Calculated properties

When monoclinic NbTa3Cu4O12 (space group C2, #5) is calculated with HSE06, the calculated density is 6.363 g cm⁻³, the mean nearest-neighbor separation is 1.846 Å, the unit-cell parameter a is 9.567 Å, the cell length b is 8.559 Å, the lattice constant c is 6.901 Å and the angle between the a and c axes of the conventional cell is 87.79 deg.
When orthorhombic CuFr4Br3 (space group Cmmm, #65) is calculated with optB88-vdW, the V/N is 50.0 Å3/atom.
When trigonal Al2InNP2 (space group P3m1, #156) (at 8 GPa) is calculated with HSE06, the theoretical minimum vertical band gap is 1.070 eV.
When rhombohedral ordered InP0.2Sb0.8 (space group R3m, #160) (+3% biaxial strain in the (0001) plane) is calculated with BEEF-vdW, the V/N is 36.8 Å3/atom.
We ran vdW-DF on hexagonal Mn2N (space group P6_3/mmc, #194) and found that its average DOS within approximately ±0.2 eV of the Fermi level is 0.985 states/eV per atom.
We ran TPSSh on orthorhombic Cd3MgSe2Te2 (space group Cmm2, #35) and found that its theoretical band gap is 1.64 eV.
We ran PBEsol on NbPd2Al (space group P4/mmm) (at 6 GPa) and found that its theoretical band gap is 0.00 eV.
When Na2LiRhCl6 (space group R3) (+1.6% uniaxial strain along [0001], other dimensions held) is calculated with PBEsol (remark: without LO-TO splitting), the highest Γ-point phonon frequency is 330 cm-1.
Experimentally, HgSe (F-43m) has a highest zone-centre phonon of 132 cm⁻¹ (far-infrared reflectivity). When zinc-blende HgSe (space group F-43m) is calculated with MACE-MPA-0 (machine-learned potential) (remark: without LO-TO splitting), the highest Γ-point phonon frequency is 104 cm-1.
In the lab, ZnCN2 (I-42d) shows a band gap of 4.32 eV (indirect gap). We ran SCAN+rVV10 on rhombohedral ZnCN2 (space group R-3m, #166) and found that its theoretical band gap is 2.49 eV.
When Hf2SnSb3 (space group P-4m2) (+1.5% biaxial strain in the (100) plane) is calculated with HSE06, the lowest zone-centre optic mode frequency (negative when imaginary) is 57.49 cm-1.
We ran LDA on monoclinic CsI2 (space group C2/m, #12) and found that its theoretical minimum vertical band gap is 1.542 eV.